DFT results

[HSE06+D3] WS2 [P63/mmc]: Raman scattering efficiency of the strongest peak above 50 cm⁻¹ (HSE06) = 2467.5 10⁻⁹ per cm and steradian, sum of HSE06 scattering efficiencies of all Raman peaks above 50 cm⁻¹ excluding longitudinal optical phonons = 4663.1 10⁻⁹ per cm and steradian, integrated intensity of the strongest Raman mode normalized to the total spectral area, calculated with HSE06 = 53 %, highest Γ-point phonon frequency without LO–TO splitting (HSE06) = 471 cm-1 [experiment: highest zone-centre phonon = 438 cm⁻¹ (at 300 K, by infrared reflectance, on a pressed pellet)]
[HSE06+D3] arsenic oxychloride [No. 19]: Raman scattering efficiency of the strongest peak above 50 cm⁻¹ (HSE06) = 279.2 10⁻⁹ per cm and steradian, sum of HSE06 scattering efficiencies of all Raman peaks above 50 cm⁻¹ excluding longitudinal optical phonons = 1481.7 10⁻⁹ per cm and steradian, integrated intensity of the strongest Raman mode normalized to the total spectral area, calculated with HSE06 = 19 %, highest Γ-point phonon frequency without LO–TO splitting (HSE06) = 804 cm-1
[HSE06 hybrid DFT] sodium magnesium hydride [No. 62]: Raman scattering efficiency of the strongest peak above 50 cm⁻¹ (HSE06) = 36.9 10⁻⁹ per cm and steradian, sum of HSE06 scattering efficiencies of all Raman peaks above 50 cm⁻¹ excluding longitudinal optical phonons = 129.2 10⁻⁹ per cm and steradian, integrated intensity of the strongest Raman mode normalized to the total spectral area, calculated with HSE06 = 29 %, highest Γ-point phonon frequency without LO–TO splitting (HSE06) = 1485 cm-1
[HSE06 hybrid DFT] SrGe2Br6 [Pa-3]: Raman scattering efficiency of the strongest peak above 50 cm⁻¹ (HSE06) = 92.7 10⁻⁹ per cm and steradian, sum of HSE06 scattering efficiencies of all Raman peaks above 50 cm⁻¹ excluding longitudinal optical phonons = 423.0 10⁻⁹ per cm and steradian, integrated intensity of the strongest Raman mode normalized to the total spectral area, calculated with HSE06 = 22 %, highest Γ-point phonon frequency without LO–TO splitting (HSE06) = 236 cm-1
[HSE06 hybrid DFT] K2NiO2 [I4/mmm]: Raman scattering efficiency of the strongest peak above 50 cm⁻¹ (HSE06) = 119.1 10⁻⁹ per cm and steradian, sum of HSE06 scattering efficiencies of all Raman peaks above 50 cm⁻¹ excluding longitudinal optical phonons = 280.9 10⁻⁹ per cm and steradian, integrated intensity of the strongest Raman mode normalized to the total spectral area, calculated with HSE06 = 42 %, highest Γ-point phonon frequency without LO–TO splitting (HSE06) = 843 cm-1
[HSE06 hybrid DFT] NaBaH3 [No. 62]: Raman scattering efficiency of the strongest peak above 50 cm⁻¹ (HSE06) = 216.2 10⁻⁹ per cm and steradian, sum of HSE06 scattering efficiencies of all Raman peaks above 50 cm⁻¹ excluding longitudinal optical phonons = 715.6 10⁻⁹ per cm and steradian, integrated intensity of the strongest Raman mode normalized to the total spectral area, calculated with HSE06 = 30 %, highest Γ-point phonon frequency without LO–TO splitting (HSE06) = 1036 cm-1
[HSE06+D3] ScSiTe3 [No. 148]: Raman scattering efficiency of the strongest peak above 50 cm⁻¹ (HSE06) = 6212.8 10⁻⁹ per cm and steradian, sum of HSE06 scattering efficiencies of all Raman peaks above 50 cm⁻¹ excluding longitudinal optical phonons = 16761.7 10⁻⁹ per cm and steradian, integrated intensity of the strongest Raman mode normalized to the total spectral area, calculated with HSE06 = 37 %, highest Γ-point phonon frequency without LO–TO splitting (HSE06) = 535 cm-1
[HSE06+D3] Bi6O6TeBr4 [No. 139] (remark: relaxed again to a c axis 11% shorter than its try's): Raman scattering efficiency of the strongest peak above 50 cm⁻¹ (HSE06) = 1157.0 10⁻⁹ per cm and steradian, sum of HSE06 scattering efficiencies of all Raman peaks above 50 cm⁻¹ excluding longitudinal optical phonons = 3539.1 10⁻⁹ per cm and steradian, integrated intensity of the strongest Raman mode normalized to the total spectral area, calculated with HSE06 = 33 %, highest Γ-point phonon frequency without LO–TO splitting (HSE06) = 542 cm-1
[HSE06 hybrid DFT] Zn2In2RhVO9 [No. 63]: Raman scattering efficiency of the strongest peak above 50 cm⁻¹ (HSE06) = 375.5 10⁻⁹ per cm and steradian, sum of HSE06 scattering efficiencies of all Raman peaks above 50 cm⁻¹ excluding longitudinal optical phonons = 1335.0 10⁻⁹ per cm and steradian, integrated intensity of the strongest Raman mode normalized to the total spectral area, calculated with HSE06 = 28 %, highest Γ-point phonon frequency without LO–TO splitting (HSE06) = 892 cm-1
[HSE06+D3] germanium selenide [No. 36]: Raman scattering efficiency of the strongest peak above 50 cm⁻¹ (HSE06) = 18789.4 10⁻⁹ per cm and steradian, sum of HSE06 scattering efficiencies of all Raman peaks above 50 cm⁻¹ excluding longitudinal optical phonons = 70866.5 10⁻⁹ per cm and steradian, integrated intensity of the strongest Raman mode normalized to the total spectral area, calculated with HSE06 = 27 %, highest Γ-point phonon frequency without LO–TO splitting (HSE06) = 219 cm-1 [experiment: GeSe (gamma, hexagonal layered, P63mc): highest zone-centre phonon = 269 cm⁻¹ (Raman spectroscopy)]
[HSE06 hybrid DFT] zircon-type hafnium silicate: Raman scattering efficiency of the strongest peak above 50 cm⁻¹ (HSE06) = 50.5 10⁻⁹ per cm and steradian, sum of HSE06 scattering efficiencies of all Raman peaks above 50 cm⁻¹ excluding longitudinal optical phonons = 170.8 10⁻⁹ per cm and steradian, integrated intensity of the strongest Raman mode normalized to the total spectral area, calculated with HSE06 = 30 %, highest Γ-point phonon frequency without LO–TO splitting (HSE06) = 1030 cm-1 [experiment: highest zone-centre phonon = 1018 cm⁻¹ (Raman spectroscopy)]